crystal; space group; system; measured; theory; theoretical E_gap [eV]
TiPdPt₆; C2/m, No. 12; -; -; MS-B86bl; 0.0
Lu₃CuO₆; P1̄, No. 2; -3% uniaxial strain along [010]; -; PBEsol+DMFT; 0.9
C₁₀H₈I₂N₂Ni; C2/c, No. 15; on the lattice of C10H8I2N2Pt; -; HISS+SOC; 2.4
InNbS₃; P2₁/m, No. 11; -; -; HSE12; 0.0
brookite TiO2; Pbca; +2.25% shear strain between [001] and [010]; unstrained TiO2 (brookite, Pbca): band gap 3.2 eV; r2SCAN meta-GGA; 2.7
Ta₃VNi₂; Fmm2, No. 42; -; -; vdW-DF3-opt1; 0.0
Cd2ZnWO6; P21/c; -; -; vdW-DF3-opt2; 2.4
ordered Ba₀.₅Sr₀.₅ZrO₃; Imm2, No. 44; -1% uniaxial strain along [100]; -; AM05; 3.5
YRu₂Li₃; P6/mmm, No. 191; -; -; r2SCAN meta-GGA; 0.0
Ti₂Cr₂N₃; I4/mmm, No. 139; +6.75% shear strain between [110] and [001]; -; r2SCAN meta-GGA; 0.0
orthorhombic MnCoSi; Pnma; +2% uniaxial strain along [010]; -; DFT (PBEsol); 0.0
BaZrO₃; I4/mcm, No. 140; -; BaZrO3 (cubic perovskite, Pm-3m): band gap 5.3 eV; evGW@r²SCAN; 5.5
Cd4SSe2Te; I-42m; -; -; SCAN0; 2.4
LiAgMoO₄; I4̄, No. 82; -; -; HSE06 hybrid DFT; 4.3
C₂₀H₁₂N₄S₄; C2/c, No. 15; at 2 GPa; -; GW (G0W0@r²SCAN); 2.5
X2 phase Y₂SiO₅; -; +0.5% biaxial strain in the (010) plane; unstrained Y2SiO5 (C2/c): optical gap 6.69 eV (8 K); CAM-B3LYP; 9.7
ordered Mg₀.₂Hg₀.₄Zn₀.₄Se; I4̄m2, No. 119; -; -; HSE06 hybrid DFT; 1.4
ordered RbAlSe₁.₅S₀.₅; P1, No. 1; at 4 GPa; -; HSE06 hybrid DFT; 4.1
chalcostibite CuSbS₂; -; -3.6% uniaxial strain along [010]; unstrained CuSbS2 (Pnma): band gap 1.4 eV (powder, diffuse reflectance); M06-2X; 4.4
ordered Hf₀.₅Zr₀.₂₅Ti₀.₂₅N; Pmmm, No. 47; -; -; r2SCAN meta-GGA; 0.0
MgCdHg₄S₆; Cm, No. 8; -0.8% uniaxial strain along [100]; -; HSE06 hybrid DFT; 1.4
PbCdS2; P3m1; at 2 GPa; -; HSE06@PBE; 1.7
TiSn₂S₃Se₃; R3, No. 146; +1% uniaxial strain along [11-20]; -; HSE06+D3; 0.7
TiIr₂; Cmmm, No. 65; -; -; HSE06 hybrid DFT; 0.0